Computed values

## trigonal Te [P3_121, trigonal]
r2SCAN results
remark: doubtful
calculated minimum direct band gap: 0.529 eV
lab value: band gap 0.33 eV

## rhombohedral BaHfN2 [R3m, rhombohedral], (11-20)-oriented surface, 3.6 Å slab
PBEsol results
calculated minimum direct band gap: 1.030 eV
lab value: bulk BaHfN2 (P4/nmm): smallest direct gap 2.18 eV (298 K, diffuse reflectance)

## Ga2AlAs3 [Imm2], (100) surface, 4.1 Å film
HSE06@PBE results
calculated minimum direct band gap: 2.522 eV

## rhombohedral PbS2Sn [R-3m, rhombohedral], (10-10)-oriented surface, 7.1 Å slab
HSE06@PBE results
calculated minimum direct band gap: 1.348 eV

## zinc-blende GaN, (110)-oriented surface, 4.8 Å slab
PBE0@PBE results
calculated minimum direct band gap: 3.518 eV
lab value: bulk GaN (zincblende, F-43m): band gap 3.3 eV (0 K)

## AlCu3In2O6, (100) surface slab, thickness t ≈ 14 Å (ordered-cell indices)
r2SCAN results
calculated minimum direct band gap: 0.450 eV

## orthorhombic ordered In0.5Ga0.5N [Pmn2_1, orthorhombic], (100)-oriented surface, 5.1 Å slab
HSE06@PBE results
calculated minimum direct band gap: 1.504 eV
lab value: In0.5Ga0.5N (alloy, wurtzite, P63mc): band gap 1.75 eV (film, 295 K, optical absorption)

## orthorhombic ordered SnS0.5Se0.5 [Amm2, orthorhombic]
LDA results
remark: doubtful: the k-points may have missed a band edge, or a crossing of bands
calculated minimum direct band gap: 0.852 eV

## monoclinic CdMgO3Zn [Cm, monoclinic], (010)-oriented surface, 8.3 Å slab
HSE06@PBE results
calculated minimum direct band gap: 2.982 eV

## rhombohedral CdMg2S4Zn [R-3m, rhombohedral], (11-20)-oriented surface, 7.4 Å slab
LAK results
calculated minimum direct band gap: 1.666 eV

## diamond-cubic Ge [Fd-3m, cubic], (311)-oriented surface, H-terminated 8.7 Å slab
r2SCAN results
calculated minimum direct band gap: 1.636 eV

## zinc-blende GaSb [F-43m], (110) surface, 11.0 Å film
HSE06 results
calculated minimum direct band gap: 1.240 eV
lab value: bulk GaSb (sphalerite, F-43m): band gap 0.7 eV